Simulation summary

r²SCAN predicts that TaC (P-62m) has a density of states within about 0.4 eV of the Fermi level of 0.510 states/eV per atom.

HISS predicts that the orthorhombic IrFe₃ (100) surface (No. 59) (4.0 Å film) has a net magnetic moment of 2.7 μB/atom.

r2SCAN+D3(BJ) gives the (100) surface of Pd4Au3Sn (I4/mmm) (4.2 Å film) (remark: doubtful) a density of states within about 0.2 eV of the Fermi level of 0.528 states/eV per atom.

LDA gives the (100) surface of Pb3O4 (Pbam) (17.0 Å film) an electron affinity of 5.2 eV.

CHGNet 0.3.0 (machine-learned potential) gives rhombohedral SnVO₂ (No. 166) a lowest optical phonon at the zone centre (negative if imaginary) of -35.34 cm⁻¹.

HSE06 predicts that the Mn_Cu defect (site 2 of 2) in orthorhombic TiCu₂Rb₂Te₄ (No. 21) (1 in 8) (remark: doubtful) has a computed widest gap near the Fermi level of 0.540 eV.

HSE06 gives Sr substituting for Y (8-fold site) in Y3TaO7 (Cmcm) (1 in 12) (remark: doubtful: the cell's symmetry or starting geometry may have kept it from a lower structure) a substitution energy of 4.7 eV.

HSE06 predicts that the As_S defect (site 2 of 3) in monoclinic Zn₅BeS₃Se₃ (No. 8) (1 in 9) has a computed widest gap near the Fermi level of 1.868 eV, a computed gap between filled and empty levels of 0.633 eV, a net spin moment of the cell of 1 μB and a largest spin moment on one atom of 0.281 μB.

BEEF-vdW gives the tetragonal NiPt₄ (110) surface (No. 87) (12.9 Å film) (remark: doubtful: it includes the strain energy of another functional's geometry) a surface energy of 2.0 J/m2.

PET-OMat-S (machine-learned potential) predicts that the Pb_Ag defect (site 1 of 3) in monoclinic Ag₅Pd₂ (No. 12) (1 in 20) has a substitution energy of 0.1 eV.

r²SCAN gives cubic Sn₄Pt₄Mn₃Li (No. 215) a bulk modulus of 106 GPa.

AM05 gives Sn substituting for As in Rb5AgAs2 (R-3m) (1 in 8) a net spin moment of the cell of 1 μB and a largest spin moment on one atom of 0.299 μB.

r²SCAN gives hexagonal Rh₃V (No. 194) a density of states within about 0.2 eV of the Fermi level of 0.614 states/eV per atom.

MS-PBEl predicts that tetragonal Al₃Co₂Nb (No. 123) (remark: doubtful: it includes the strain energy of another functional's geometry) has a formation energy of -0.5 eV/atom.

PBEsol gives the Bi_Y defect in rhombohedral ZrYHCl (No. 160) (1 in 7) a density of states within about 0.4 eV of the Fermi level of 0.664 states/eV per atom.

PBEsol predicts that the hexagonal RhTiP (10-10) surface (No. 189) (16.2 Å film) has a density of states within about 0.2 eV of the Fermi level of 0.861 states/eV per atom.

HSEsol predicts that hexagonal Fe₃RuY₂ (No. 194) has a net magnetic moment of 1.2 μB/atom.

r2SCAN+D3(BJ) predicts that a sheet of NbSeTe (R3m) (2 layers) has a mean distance to the nearest neighbour of 2.665 Å, a height between the outermost atoms of 10.12 Å and a mean spacing of the layers of 6.648 Å.

r²SCAN gives the (010) surface of OsBiSe (P21/c) (6.4 Å film) a mean distance to the nearest neighbour of 2.514 Å, a distance between the film's outermost nuclei of 5.193 Å and a shortest distance between two atoms of 2.380 Å.

mBEEF gives the Ga_Ge defect in hexagonal IrTiGe (No. 187) (1 in 12) a density of states within about 0.4 eV of the Fermi level of 0.610 states/eV per atom.

HSE06 gives the (110) surface of Sc2Cu2Sn (Cmmm) (11.8 Å film) a work function of 3.3 eV.

PBEsol predicts that Co substituting for Fe in Bi2FeAlO6 (R-3) (1 in 4) (remark: not the ground state) has a net spin moment of the cell of 18.99 μB and a largest spin moment on one atom of 3.895 μB.

When TiSrO3 (perovskite, I4/mcm) is measured, the band gap is 3.25 eV (single crystal, 8 K, time-gated photoluminescence). r²SCAN predicts that the Cu_Ti defect in antiferrodistortive TiSrO₃ (1 in 8) has a computed widest gap near the Fermi level of 1.509 eV and a computed gap between filled and empty levels of 0.000 eV.

PBEsol predicts that the F_N defect (next to 3 Hf, 2 Ti and 1 Zr) in triclinic ordered Hf₁.₂₅Zr₀.₂₅Ti₀.₅N (No. 1) (1 in 12) has a substitution energy of 1.0 eV.